compound & symmetry & system & theory & result & experiment \\
\hline
Rb2NaSbSe2S2 & Fmm2 & - & r2SCAN+rVV10 & static dielectric constant 7.1 & - \\
ReAlGe & I4mm & - & r2SCAN & net magnetic moment 0.00 μB per atom & - \\
Ho2Pt & Pnma & (0 0 1) facet & r2SCAN & surface energy 1.08 J/m² & - \\
BeZn3Al4Sb4Te4 & Pm & - & HSE06 & calculated band gap 2.10 eV & - \\
LaSc2Te4 & Cmcm & - & r2SCAN+rVV10 & formation energy -1.57 eV per atom & - \\
Ga2Te5 & C2/m & temperature: 600, bands: hse06, carriers: holes, doping: 19 & r2SCAN's bands fitted to HSE06's (with spin-orbit coupling) & band gap of the bands used, in HSE06 with spin-orbit coupling 0.79 eV & - \\
K2F & P-3m1 & (01-12) facet & r2SCAN & surface energy 0.14 J/m² & - \\
lead hexafluorosilicate & P42/mcm & - & the Bethe-Salpeter equation (on r2SCAN's bands) & binding energy of the lowest singlet exciton by the Bethe-Salpeter equation 1.131 eV; height of the lowest singlet exciton above the lowest triplet 966.5 meV; best-polarised oscillator strength of the first bright exciton 17.4 per nm³; total oscillator strength of the first bright exciton 5.79 per nm³; separation of the lowest singlet from the first that isn't dark 0.000 meV; height of the first bright exciton above the lowest singlet 0.000 meV & - \\
lutetium oxyhydride & F-43m & - & HSE06 & strongest Raman line above 50 cm⁻¹ in HSE06 1125 cm⁻¹; scattering efficiency of the strongest Raman line above 50 cm⁻¹ in HSE06 110.0 10⁻⁹ per cm and steradian; scattering efficiency of all the Raman lines above 50 cm⁻¹, longitudinal ones aside, in HSE06 166.2 10⁻⁹ per cm and steradian; share of the strongest Raman line in the spectrum's area, in HSE06 66 %; highest vibration at Γ, without the longitudinal shift, in HSE06 1125 cm⁻¹ & - \\
CsNi3ScHf2Te6 & P31m & temperature: 300 & Boltzmann equation in the hybrid HSE06 & mean lattice thermal conductivity in HSE06 at 300 K 1.35 W/(m K); lattice thermal conductivity in its worst direction at 300 K by the Boltzmann equation in HSE06 0.17 W/(m K); ratio of the best direction's lattice thermal conductivity to the worst's at 300 K by the Boltzmann equation in HSE06 11.47; mean width of the phonons, as a share of their frequency, at 300 K by the Boltzmann equation in HSE06 1.93 %; share of the lattice thermal conductivity that is tunnelling between modes at 300 K by the Boltzmann equation in HSE06 6.27 % & - \\
CoCu3Be4 & Im-3m & - & r2SCAN & largest atomic moment 1.33 μB; magnetisation 0.21 T; size of the spin polarisation at Fermi level 17 %; lead of parallel spins over the best other order 24 meV per magnetic atom & - \\
Zr3Ag & Pm-3m & - & r2SCAN+rVV10 & bulk modulus 103 GPa & - \\
aluminium vanadate & Imma & - & r2SCAN & density 4.12 g/cm³; energy above competing phases 53 meV/atom; cohesive energy 6.06 eV/atom & - \\
MgGa2SnN4 & I-42m & temperature: 300 & Boltzmann equation in PET-MAD, on a structure that the potential relaxed and DFT didn't & share of the lattice thermal conductivity that is tunnelling between modes at 300 K by the Boltzmann equation in a learned potential 0.18 %; share of the heat-carrying phonons' scattering that is by four-phonon collisions at 300 K by the Boltzmann equation in a learned potential 2.7 %; free path beyond which half of the heat is carried at 300 K by the Boltzmann equation in a learned potential 274.1 nm; lattice thermal conductivity along a at 300 K by the Boltzmann equation in a learned potential 65.50 W/(m K); lattice thermal conductivity along b at 300 K by the Boltzmann equation in a learned potential 65.50 W/(m K); lattice thermal conductivity along c at 300 K by the Boltzmann equation in a learned potential 66.50 W/(m K) & - \\
ZnAl2 & Cmcm & - & optB86b-vdW & density 4.10 g/cm³; energy above competing phases 43 meV/atom; states at Fermi level 0.35 per eV per atom & - \\
La3Ag & Pm-3m & - & r2SCAN+rVV10 & shear modulus 12 GPa; Young's modulus 32 GPa & - \\
Cu3NiPd2O6 & Pmna & - & HSE06 & calculated least direct gap 3.14 eV & - \\
ZnPbP8 & P4/nmm & - & r2SCAN & shear modulus 27 GPa; Young's modulus 63 GPa & - \\
zinc oxide & F-43m & temperature: 300 & Boltzmann equation in r2SCAN & mean lattice thermal conductivity at 300 K by the Boltzmann equation in r2SCAN 52.95 W/(m K); lattice thermal conductivity in r2SCAN at 300 K in the worst direction 52.9 W/(m K); ratio of the best direction's lattice thermal conductivity to the worst's at 300 K by the Boltzmann equation in r2SCAN 1.00; mean width of the phonons, as a share of their frequency, at 300 K by the Boltzmann equation in r2SCAN 0.72 %; share of the lattice thermal conductivity that is tunnelling between modes at 300 K by the Boltzmann equation in r2SCAN 0.50 % & ZnO (P63mc): thermal conductivity = 60 W/(m K) (300 K) \\
MgAlCrO4 spinel & Imma & - & r2SCAN+U & shear modulus 94 GPa; Young's modulus 242 GPa & - \\
Ba2HgTaO6 & Fm-3m & - & r2SCAN+rVV10 & volume 14.8 Å³ per atom & - \\
RbCrVO3F3 & P21/m & - & HSE06 & calculated least direct gap 3.19 eV; density 3.78 g/cm³; energy above competing phases 25 meV/atom & - \\
Si2Te & Cmcm & - & r2SCAN+D4 & volume 26.0 Å³ per atom & - \\
La2S3 & Pnma & - & r2SCAN+rVV10 & bulk modulus 77 GPa & - \\
LiHfRhSn & F-43m & - & r2SCAN+rVV10 & bulk modulus 145 GPa & - \\
Re3OsCu & P-3m1 & - & r2SCAN & net magnetic moment 0.00 μB per atom & - \\
Sc2PdGa8 & P4/mmm & - & r2SCAN & density 6.67 g/cm³; energy above competing phases 2 meV/atom; cohesive energy 3.67 eV/atom; states at Fermi level 0.30 per eV per atom & - \\
NaHoS2 & R-3m & - & r2SCAN+rVV10 & density 4.77 g/cm³; energy above competing phases -158 meV/atom & - \\
Td-molybdenum ditelluride & - & - & r2SCAN+rVV10 & volume 26.1 Å³ per atom & MoTe2 (P63/mmc): volume = 24.96 Å³/atom (diffraction) \\
ZnIn5O8 & F-43m & (1 0 0) facet & r2SCAN+rVV10 & work function 3.79 eV & - \\
L12 ZrPt3 & Pm-3m & - & HSE06, intrinsic part, bands filled at 300 K & spin Hall conductivity in HSE06 -25 ħ/e S/cm; spin Hall conductivity in HSE06 with the spin along its own flow 0 ħ/e S/cm & - \\
CsTlCu2O2 & Imm2 & - & r2SCAN+U & volume 22.0 Å³ per atom & - \\